anticotunnite Li2S; PBE; volume per atom: 14.5 Å^3/atom; vs observed: Li2S (Fm-3m): volume = 15.62 Å³/atom (diffraction)
PdBa3S5 [No. 193]; r2SCAN+rVV10; calculated VBM–CBM gap: 0.00 eV
Mn2ThGe2 [No. 139]; r2SCAN; theoretical density: 8.58 g/cc; formation energy with respect to competing phases: -126 meV/atom; cohesive energy Ec: 4.63 eV atom⁻¹; N(EF): 0.26 per eV per atom
TiSrLi2O4 [No. 40]; r2SCAN; theoretical density: 3.67 g/cc; formation energy with respect to competing phases: 43 meV/atom; cohesive energy Ec: 5.51 eV atom⁻¹
BC4 [No. 166]; PBE; total magnetic moment per atom: 0.00 μB per atom
KCa3SiCl3 [Pm-3m]; HSEsol; calculated minimum direct band gap: 0.88 eV; theoretical density: 2.35 g/cc; formation energy with respect to competing phases: 51 meV/atom
WYN3 [No. 33]; r2SCAN; theoretical density: 8.68 g/cc; cohesive energy Ec: 6.48 eV atom⁻¹
KCaBi [P4/nmm]; HSE06; total magnetic moment per atom: 0.00 μB per atom